{"compound": "InCr5S8", "space_group": "C2/m, monoclinic", "method": "MACE-MPA-0 (machine-learned potential)", "shear modulus (Hill average) [GPa]": 27.20, "Young's modulus (Hill average) [GPa]": 68.97, "Poisson's ratio (Hill average)": 0.268, "longitudinal speed of sound in a polycrystal [km/s]": 4.685, "transverse speed of sound in a polycrystal [km/s]": 2.638, "elastic Debye temperature [K]": 326.6}
{"compound": "Be3CdS4", "space_group": "P-43m, cubic", "method": "DFT-PBEsol", "shear modulus (Hill average) [GPa]": 40.91, "Young's modulus (Hill average) [GPa]": 105.8, "elastic constant C11 [GPa]": 126.2, "elastic constant C12 [GPa]": 65.26, "elastic constant C44 [GPa]": 49.86}
{"compound": "Nb3Mo2Cu", "space_group": "Cmmm", "method": "MACE-MPA-0 (machine-learned potential)", "shear modulus (Hill average) [GPa]": 58.39, "Young's modulus (Hill average) [GPa]": 158.7, "Poisson's ratio (Hill average)": 0.359, "longitudinal speed of sound in a polycrystal [km/s]": 5.420, "transverse speed of sound in a polycrystal [km/s]": 2.543, "elastic Debye temperature [K]": 335.6}
{"compound": "Sc3Y2Ga2N7", "space_group": "R3m, rhombohedral", "method": "MACE-MPA-0 (machine-learned potential)", "shear modulus (Hill average) [GPa]": 83.72, "Young's modulus (Hill average) [GPa]": 216.6, "elastic constant C11 [GPa]": 316.4, "elastic constant C12 [GPa]": 121.1, "elastic constant C13 [GPa]": 85.65, "elastic constant C33 [GPa]": 358.8}
{"compound": "V3HfCN3", "space_group": "P4/mmm", "method": "PET-OMat-S (machine-learned potential)", "shear modulus (Hill average) [GPa]": 165.7, "Young's modulus (Hill average) [GPa]": 407.3, "elastic constant C11 [GPa]": 565.5, "elastic constant C12 [GPa]": 120.0, "elastic constant C13 [GPa]": 103.1, "elastic constant C33 [GPa]": 482.1}
{"compound": "La4CoPdN4", "space_group": "Cmmm, orthorhombic", "method": "SevenNet-0 (machine-learned potential)", "shear modulus (Hill average) [GPa]": 31.65, "Young's modulus (Hill average) [GPa]": 86.03, "Poisson's ratio (Hill average)": 0.359, "longitudinal speed of sound in a polycrystal [km/s]": 4.462, "transverse speed of sound in a polycrystal [km/s]": 2.093, "elastic Debye temperature [K]": 268.4}
{"compound": "Sr6SnSiO2", "space_group": "P4/mmm", "system": "on the lattice of Ca6SnSiO2", "method": "SevenNet-l3i5 (machine-learned potential)", "shear modulus (Hill average) [GPa]": 43.74, "Young's modulus (Hill average) [GPa]": 117.9, "elastic constant C11 [GPa]": 186.4, "elastic constant C12 [GPa]": 110.4, "elastic constant C13 [GPa]": 91.93, "elastic constant C33 [GPa]": 204.1}
{"compound": "AlS2", "space_group": "P-1", "method": "BEEF-vdW", "shear modulus (Hill average) [GPa]": 9.37, "Young's modulus (Hill average) [GPa]": 23.54, "Poisson's ratio (Hill average)": 0.256}
{"compound": "PbGe13Si2", "space_group": "P3m1, trigonal", "method": "PET-OMAD-S (machine-learned potential)", "shear modulus (Hill average) [GPa]": 33.91, "Young's modulus (Hill average) [GPa]": 85.82, "elastic constant C11 [GPa]": 108.5, "elastic constant C12 [GPa]": 38.06, "elastic constant C13 [GPa]": 32.90, "elastic constant C33 [GPa]": 124.8}
{"compound": "ZnAl2S2TeSe", "space_group": "P1, triclinic", "method": "SevenNet-l3i5 (machine-learned potential)", "shear modulus (Hill average) [GPa]": 20.93, "Young's modulus (Hill average) [GPa]": 53.47, "Poisson's ratio (Hill average)": 0.278, "longitudinal speed of sound in a polycrystal [km/s]": 4.276, "transverse speed of sound in a polycrystal [km/s]": 2.373, "elastic Debye temperature [K]": 269.5}
{"compound": "Ca2MgSi2O7", "space_group": "P-421m", "method": "SevenNet-0 (machine-learned potential)", "shear modulus (Hill average) [GPa]": 31.05, "Young's modulus (Hill average) [GPa]": 82.89, "elastic constant C11 [GPa]": 128.8, "elastic constant C12 [GPa]": 86.23, "elastic constant C13 [GPa]": 45.02, "elastic constant C33 [GPa]": 144.3, "experiment": "C11 175 GPa (295 K, piezoelectric resonance), C13 66 GPa (295 K, piezoelectric resonance), C33 151 GPa (295 K, piezoelectric resonance)"}
{"compound": "Cu3IrAl8", "space_group": "Pm-3m, cubic", "method": "PET-OMat-S (machine-learned potential)", "shear modulus (Hill average) [GPa]": 35.73, "Young's modulus (Hill average) [GPa]": 96.01, "elastic constant C11 [GPa]": 143.3, "elastic constant C12 [GPa]": 81.60, "elastic constant C44 [GPa]": 39.44, "Poisson's ratio (Hill average)": 0.343}
{"compound": "ordered Hg0.4Zn0.6Se", "space_group": "R3m, rhombohedral", "method": "Stillinger-Weber (force field)", "shear modulus (Hill average) [GPa]": 24.03, "Young's modulus (Hill average) [GPa]": 63.67, "elastic constant C11 [GPa]": 103.6, "elastic constant C12 [GPa]": 47.34, "elastic constant C13 [GPa]": 39.24, "elastic constant C33 [GPa]": 89.23}
{"compound": "Mn2CoN", "space_group": "P-6m2, hexagonal", "method": "SevenNet-0 (machine-learned potential)", "shear modulus (Hill average) [GPa]": 38.53, "Young's modulus (Hill average) [GPa]": 107.0, "elastic constant C11 [GPa]": 217.6, "elastic constant C12 [GPa]": 156.4, "elastic constant C13 [GPa]": 104.5, "elastic constant C33 [GPa]": 275.0}
{"compound": "ordered GaTe0.125Se0.5S0.375", "space_group": "P3m1, trigonal", "method": "PET-OMAD-S+D3(BJ) (machine-learned potential)", "shear modulus (Hill average) [GPa]": 19.70, "Young's modulus (Hill average) [GPa]": 50.03, "elastic constant C11 [GPa]": 95.19, "elastic constant C12 [GPa]": 30.00, "elastic constant C13 [GPa]": 17.75, "elastic constant C33 [GPa]": 39.37}
{"compound": "Co3Pt2PdNi2", "space_group": "Pmmm", "method": "SevenNet-0 (machine-learned potential)", "shear modulus (Hill average) [GPa]": 61.42, "Young's modulus (Hill average) [GPa]": 166.3, "Poisson's ratio (Hill average)": 0.354, "longitudinal speed of sound in a polycrystal [km/s]": 4.604, "transverse speed of sound in a polycrystal [km/s]": 2.188, "elastic Debye temperature [K]": 313.4}
{"compound": "Ni3Fe", "space_group": "I4/mmm, tetragonal", "method": "EAM (force field)", "shear modulus (Hill average) [GPa]": 69.66, "Young's modulus (Hill average) [GPa]": 182.4, "elastic constant C11 [GPa]": 204.4, "elastic constant C12 [GPa]": 135.2, "elastic constant C13 [GPa]": 139.9, "elastic constant C33 [GPa]": 197.4}
{"compound": "NiGeO3", "space_group": "R-3, rhombohedral", "method": "SevenNet-0 (machine-learned potential)", "shear modulus (Hill average) [GPa]": 67.91, "Young's modulus (Hill average) [GPa]": 180.0, "Poisson's ratio (Hill average)": 0.325, "longitudinal speed of sound in a polycrystal [km/s]": 6.625, "transverse speed of sound in a polycrystal [km/s]": 3.372, "elastic Debye temperature [K]": 522.7}
{"compound": "MgAl2Se2Te2", "space_group": "C2, monoclinic", "method": "PET-MAD-S 1.6 (machine-learned potential)", "shear modulus (Hill average) [GPa]": 19.15, "Young's modulus (Hill average) [GPa]": 48.38, "Poisson's ratio (Hill average)": 0.263, "longitudinal speed of sound in a polycrystal [km/s]": 3.854, "transverse speed of sound in a polycrystal [km/s]": 2.185, "elastic Debye temperature [K]": 235.3}
{"compound": "carbon dioxide", "space_group": "Cmce, orthorhombic", "system": "at p = 0.5 GPa", "method": "rVV10", "shear modulus (Hill average) [GPa]": 5.89, "Young's modulus (Hill average) [GPa]": 15.47, "Poisson's ratio (Hill average)": 0.313, "experiment": "CO2 (Pa-3) at ambient pressure: Poisson's ratio 0.26 (80 K); CO2 (solid, Pa-3) at ambient pressure: Young's modulus 13.12 GPa (80 K)"}
{"compound": "UAgAl", "space_group": "P63/mmc, hexagonal", "method": "SevenNet-l3i5 (machine-learned potential)", "shear modulus (Hill average) [GPa]": 49.98, "Young's modulus (Hill average) [GPa]": 127.6, "elastic constant C11 [GPa]": 160.2, "elastic constant C12 [GPa]": 74.59, "elastic constant C13 [GPa]": 54.58, "elastic constant C33 [GPa]": 170.3}
{"compound": "ordered La4ScSbSe0.5S1.5", "space_group": "C2/m, monoclinic", "method": "PET-OMat-S (machine-learned potential)", "shear modulus (Hill average) [GPa]": 19.74, "Young's modulus (Hill average) [GPa]": 52.43, "Poisson's ratio (Hill average)": 0.328, "longitudinal speed of sound in a polycrystal [km/s]": 3.705, "transverse speed of sound in a polycrystal [km/s]": 1.875, "elastic Debye temperature [K]": 201.6}
{"compound": "Au7Ge", "space_group": "Fm-3m", "method": "PET-OMat-S (machine-learned potential)", "shear modulus (Hill average) [GPa]": 1.65, "Young's modulus (Hill average) [GPa]": 4.93, "elastic constant C11 [GPa]": 109.7, "elastic constant C12 [GPa]": 106.2, "elastic constant C44 [GPa]": 1.60, "Poisson's ratio (Hill average)": 0.492}
{"compound": "ordered K0.25Cs0.75I", "space_group": "Cmmm, orthorhombic", "method": "DFT-r2SCAN", "shear modulus (Hill average) [GPa]": 4.72, "Young's modulus (Hill average) [GPa]": 12.26, "Poisson's ratio (Hill average)": 0.298, "longitudinal speed of sound in a polycrystal [km/s]": 2.155, "transverse speed of sound in a polycrystal [km/s]": 1.156}